monoclinic ordered Si2.5Ge0.5C2 (#8); LDA (remark: doubtful: it includes the strain energy of another functional's geometry); formation energy from the elements 0.03 eV atom⁻¹
monoclinic ordered GeS0.4Te0.6 (#8); PET-MAD-S 1.6 (machine-learned potential); formation energy from the elements -0.08 eV atom⁻¹
orthorhombic CuNi2Sn (#40); PBE (remark: doubtful: it includes the strain energy of another functional's geometry); formation energy from the elements -0.10 eV atom⁻¹
trigonal GaIn5P6 (#156); PET-OMat-S (machine-learned potential); formation energy from the elements -0.25 eV atom⁻¹
monoclinic Al2Cd2InO8Sc (#6); MACE-MPA-0 (machine-learned potential); formation energy from the elements -2.37 eV atom⁻¹
CSi3 (P21/m); RPBE (remark: doubtful: it includes the strain energy of another functional's geometry); formation energy from the elements 0.65 eV atom⁻¹
orthorhombic Ba2Bi2Zn (#72); PET-OMAD-S (machine-learned potential); formation energy from the elements -0.76 eV atom⁻¹
rhombohedral PdPt3Sr2 (#166); AM05 (remark: doubtful: it includes the strain energy of another functional's geometry); formation energy from the elements -0.73 eV atom⁻¹
rhombohedral ordered AlIn0.5Ga0.5O3 (#146); MACE-MPA-0+D3(BJ) (machine-learned potential); formation energy from the elements -2.56 eV atom⁻¹
TaSnSe4 (P2/m), sheet, 1 layer; LDA (remark: doubtful: it includes the strain energy of another functional's geometry); formation energy from the elements -0.47 eV atom⁻¹
cubic ordered BeSe0.75S0.25 (#215); PET-OMAD-S (machine-learned potential); formation energy from the elements -0.88 eV atom⁻¹
BaSrHfZrO6 (I-4); PBEsol (remark: doubtful: it includes the strain energy of another functional's geometry); formation energy from the elements -3.44 eV atom⁻¹
NaBiTiSnO6 (R3); PBE (remark: doubtful: it includes the strain energy of another functional's geometry); formation energy from the elements -1.89 eV atom⁻¹
tetragonal AuIn (#123); PBE+rVV10L (remark: doubtful: it includes the strain energy of another functional's geometry); formation energy from the elements -0.12 eV atom⁻¹ [lab value: AuIn (phase not stated): formation enthalpy = -10.8 kcal/mol (298.15 K)]
Mg4Sn2SiGeN8 (P1); PBE (remark: doubtful: it includes the strain energy of another functional's geometry); formation energy from the elements -0.65 eV atom⁻¹
orthorhombic ordered PbZr0.5Ti0.5O3 (#25); PBE; formation energy from the elements -2.41 eV atom⁻¹
rhombohedral ordered In0.6Ga0.4As0.6Sb0.4 (#160); r²SCAN; formation energy from the elements -0.29 eV atom⁻¹
rhombohedral SSeSnZn (#160); PET-OMAD-S (machine-learned potential) (remark: doubtful: it includes the strain energy of another functional's geometry); formation energy from the elements -0.45 eV atom⁻¹
monoclinic SeTe (#5); PBE; formation energy from the elements -0.02 eV atom⁻¹
monoclinic I6PbSrTl2 (#12); revPBE (remark: doubtful: it includes the strain energy of another functional's geometry); formation energy from the elements -1.02 eV atom⁻¹
C54 TiSi2 (Fddd); PBEsol (remark: doubtful: it includes the strain energy of another functional's geometry); formation energy from the elements -0.66 eV atom⁻¹ [lab value: formation enthalpy = -170 kJ/mol (give or take 0.029, by high-temperature calorimetry)]
rhombohedral Hf2Se6Ti (#148); PW91 (remark: doubtful: it includes the strain energy of another functional's geometry); formation energy from the elements -1.26 eV atom⁻¹
monoclinic HNaO; SCAN (remark: doubtful: it includes the strain energy of another functional's geometry); formation energy from the elements -1.47 eV atom⁻¹ [lab value: HNaO (Cmcm): formation enthalpy = -425.61 kJ/mol, or -1.4704 eV/atom (298.15 K)]
monoclinic ordered Al0.3In0.5Ga0.2As (#6); PBE (remark: doubtful: it includes the strain energy of another functional's geometry); formation energy from the elements -0.29 eV atom⁻¹
Sn5Si3 (P-43m); PBEsol; formation energy from the elements 0.14 eV atom⁻¹
rhombohedral K2O3Sn2; MACE-MPA-0 (machine-learned potential); formation energy from the elements -1.56 eV atom⁻¹
tetragonal CoMnTi2 (#123); PBEsol; formation energy from the elements -0.43 eV atom⁻¹
rhombohedral ordered In0.6Ga0.4P0.4As0.6 (#160); TPSS (remark: doubtful: it includes the strain energy of another functional's geometry); formation energy from the elements -0.22 eV atom⁻¹
tetragonal PbSe2Sn3Te2 (#139); SevenNet-l3i5 (machine-learned potential); formation energy from the elements -0.37 eV atom⁻¹
Cd5STe4 (Imm2); PET-MAD-S 1.6 (machine-learned potential); formation energy from the elements -0.61 eV atom⁻¹
matlockite-type BrCaH; PBE+D3(BJ); formation energy from the elements -1.52 eV atom⁻¹
monoclinic MoSeTe (#8); LDA (remark: doubtful: it includes the strain energy of another functional's geometry); formation energy from the elements -0.49 eV atom⁻¹